According to r2SCAN, a (121)-oriented surface of AlSmO₃ (space group Pnma) has a surface energy of 1.63 J/m².
According to HSE06, post-titanite CaGe₂O₅ has a volume of 10.9 Å³ per atom. Measurements on CaGe2O5 (P1) find a volume of 11.28 Å³/atom (diffraction).